Calculated properties

crystal  symmetry  system  theory  calculated band gap [eV]  experiment
S₂Se₂SnZr  P2/m  atomically thin sheet, 1 monolayer  PBE+D3(BJ)  0.00  -
ordered NiGe₀.₅Si₀.₅  -  (001) thin film, roughly 12 angstroms thick, using the ordered phase's crystallographic axes, outermost germanium atoms replaced by tin  GGA-PBEsol  0.00  -
As₂P₄Zn₃  P4̄3m  -  DFT-LDA  0.00  -
(100)-oriented beta-NaFeO2-type zinc germanium nitride surface  -  10.9 Å slab  HSE06@PBE  2.40  bulk ZnGeN2 (beta-NaFeO2-type orthorhombic, Pna21): band gap 3.4 eV (powder, UV-vis diffuse reflectance)
(001)-oriented rutile hafnium oxide surface  -  9.6 Å slab  HSE06@PBE  5.57  bulk HfO2 (phase not stated): band gap 6.0 eV
ordered Sc₀.₅Al₀.₅N  C2/m  -  GGA-PBEsol  0.68  -
(101̄0)-oriented GaIn₅N₆ surface  P31m  5.2 Å slab  r2SCAN+D3(BJ)  0.48  -
PtS₈SnZr₂  C2/m  atomically thin sheet, 1 monolayer  HSE  1.75  -
MoO₉W₂  P3̄m1  -  GGA-PBE  0.34  -
In2AlAsSb2  Imm2  (010) surface, 19.8 Å film  r2SCAN+D3(BJ)  0.68  -
ferroelectric lithium tantalate  -  -  PW91  3.65  band gap 4.8 eV (powder, UV-vis diffuse reflectance)
Ba₂GeS₂Se₂  P2₁/m  -  r²SCAN  2.22  -